First-principles data

Within MACE-MPA-0 (machine-learned potential), quaternary Heusler MnCoNiSn (space group F4̄3m) (biaxially strained by +0.5% in the (001) plane) (remark: without LO-TO splitting) is found to have a highest phonon wavenumber at q = 0 (without LO–TO splitting) of 203 cm⁻¹.

ordered W₀.₅Mo₀.₅Ru (space group Pmmm) (in the WMoPt₂ lattice) was studied in HSE, where its DOS near E_F (about ±0.2 eV) equals 0.798 states/eV per atom and its average Fermi velocity equals 6.703 10⁵ m/s.

Cu4Si2S4TeSe (space group Cm) was studied in r²SCAN (remark: doubtful), where its hole eff. mass (directional harmonic avg.) equals 0.416 m_e.

Within LDA, RbCdClBr2 (space group P21/m) (+1.5% biaxial strain in the (001) plane) is found to have an average volume per atom of 30 Å³/atom.

ZnGa₂Se₃S (space group Cm) was studied in r²SCAN+D4, where its calculated band gap E_g equals 1.7 eV.

Nb₄Mo (space group I4/m) (biaxially strained by -0.5% in the (001) plane) was studied in PET-OMAD-S (machine-learned potential), where its frequency of the lowest Γ-point optical mode (negative values denote imaginary frequencies) equals 136.9 cm⁻¹.

TiGeSi (space group C2/m) was studied in SevenNet-l3i5 (machine-learned potential) (remark: doubtful: it relaxed to a cell whose proportions differ from the given one's by over 8%), where its heat of formation equals -0.3 eV/atom.

Within MACE-MPA-0 (machine-learned potential), LaPt2Cd2 (space group I4/mmm) is found to have an average volume per atom of 23 Å³/atom.

Cd4SSe3 (space group R3m) was studied in r²SCAN (remark: without LO-TO splitting), where its highest phonon wavenumber at q = 0 (without LO–TO splitting) equals 274 cm⁻¹.

LiAgSc₂Te₄ (space group I4̄) was studied in PET-OMAD-S (machine-learned potential), where its elastic stiffness constant C44 equals 8.99 GPa, its Poisson's ratio ν_H in the Hill approximation equals 0.402, its polycrystalline longitudinal elastic wave velocity v_l equals 3.080 km/s, its v_t (polycrystal) equals 1.247 km/s and its Debye temperature derived from elastic moduli equals 131.5 K.

Ru₂Al (space group P3̄m1) was studied in HSE (remark: not the ground state), where its calculated band gap E_g equals 0.0 eV.

Within HLE16, barium indium oxide (space group I4̄2m) is found to have a hole eff. mass (directional harmonic avg.) of 2.561 m_e.

Within PET-OMat-S (machine-learned potential), CoCu₂Sn₂ (space group P6̄m2) (remark: without LO-TO splitting) is found to have a highest phonon wavenumber at q = 0 (without LO–TO splitting) of 249 cm⁻¹.

Ga₄AlAs₃N₂ (space group C2) (pressurized to 8 GPa) was studied in HSE, where its calculated band gap E_g equals 1.6 eV.

Within r²SCAN, Sr2NiCuAs2 (space group P-6m2) (on the lattice of Sr2NiCuP2) is found to have a ρ_ph(300 K) in the ab plane of 12.18 μΩ cm, an electron-phonon coupling constant λ of 0.192 and an electronic mean free path ℓ at 300 K of 13.10 nm.

Within GGA-PBEsol, In3AlAsSb3 (space group Cm) is found to have a v_t (polycrystal) of 2.081 km/s and a Debye temperature derived from elastic moduli of 218.9 K.

Within SevenNet-l3i5 (machine-learned potential), BaSrScSbO₆ (space group Cm) is found to have a highest Γ-point phonon frequency of the simulation cell of 727.1 cm⁻¹.

Within AM05, V2NiSi2 (space group Immm) is found to have a calculated band gap E_g of 0.0 eV.

Fe2AlSi (space group P4/mmm) was studied in HSE, where its average volume per atom equals 11 Å³/atom.

YPtP₂ (space group I4̄m2) was studied in HSE, where its average volume per atom equals 18 Å³/atom.

TiPtSi (space group Pnma) was studied in PET-OMAD-S (machine-learned potential), where its incompressibility equals 187 GPa.

ordered In₀.₂₅Al₀.₇₅Sb (space group I4̄2m) (biaxially strained by -2% in the (100) plane) was studied in GGA-PBEsol (remark: without LO-TO splitting), where its highest phonon wavenumber at q = 0 (without LO–TO splitting) equals 328 cm⁻¹.

Within vdW-DF-C09, Al₃In₂NAs₄ (space group Imm2) is found to have a DOS near E_F (about ±0.4 eV) of 0.057 states/eV per atom and an enthalpy of mixing ΔH_mix from the Imm2 end members In₅NAs₄ and Al₅NAs₄ of 53.13 meV per atom.

Within PET-OMAD-S (machine-learned potential), Cu₂In₃ (space group P3̄m1) is found to have an average volume per atom of 19 Å³/atom.

Within LDA, IBr₃ (space group P1̄) (pressurized to 2 GPa) is found to have an average volume per atom of 28 Å³/atom.

Ca₂HgSi (space group Fm3̄m) was studied in HSE, where its frequency of the lowest Γ-point optical mode (negative values denote imaginary frequencies) equals 80.75 cm⁻¹.

Within PET-OMat-S (machine-learned potential), NaLi3B2F10 (space group C2/m) (+1% biaxial strain in the (001) plane) (remark: without LO-TO splitting) is found to have a highest phonon wavenumber at q = 0 (without LO–TO splitting) of 1045 cm⁻¹.

Within EAM (force field), Co2PdNi2 (space group C2/m) is found to have an incompressibility of 166 GPa.

Ba₄O₃ (space group P4̄3m) was studied in LDA (remark: without LO-TO splitting), where its highest phonon wavenumber at q = 0 (without LO–TO splitting) equals 345 cm⁻¹.

SnSiO4 (space group P2/c) was studied in PET-OMAD-S (machine-learned potential), where its Voigt–Reuss–Hill shear modulus equals 119.2 GPa, its VRH-averaged elastic modulus E equals 305.3 GPa, its Poisson's ratio ν_H in the Hill approximation equals 0.280, its polycrystalline longitudinal elastic wave velocity v_l equals 8.052 km/s, its v_t (polycrystal) equals 4.451 km/s and its Debye temperature derived from elastic moduli equals 692.5 K.

gadolinium(III) arsenate (space group I4₁/amd) (sheared by +2.25% between the [110] and [001] axes) was studied in PET-OMat-S (machine-learned potential) (remark: without LO-TO splitting), where its highest phonon wavenumber at q = 0 (without LO–TO splitting) equals 827 cm⁻¹. In experiments on unstrained GdAsO4 (I41/amd), the highest zone-centre phonon is 887 cm⁻¹ (polarised Raman).

Within MACE-MPA-0 (machine-learned potential), BaLaZn₃In (space group P3m1) is found to have a Debye temperature derived from elastic moduli of 207.8 K.